B1 LiBr by LDA → isotropic shear modulus μ (Hill approximation) 22.02 GPa, VRH-averaged elastic modulus E 54.20 GPa, C11 62.64 GPa, C12 18.96 GPa, C44 22.15 GPa, ν_H 0.231 [measured: shear modulus 14.7 GPa (rock salt, 300 K, Hill average of single-crystal elastic constants, ultrasonic pulse), Young's modulus 37.67 GPa (NaCl structure, polycrystal, 298 K, Voigt-Reuss-Hill average of single-crystal constants, from single-crystal elastic constants), C11 39.4 GPa (rocksalt), C12 18.8 GPa (single crystal, 298 K), C44 18.85 GPa (NaCl type, single crystal, 300 K, adiabatic), Poisson's ratio 0.256 (298 K, isotropic value quoted from compiled elastic data)]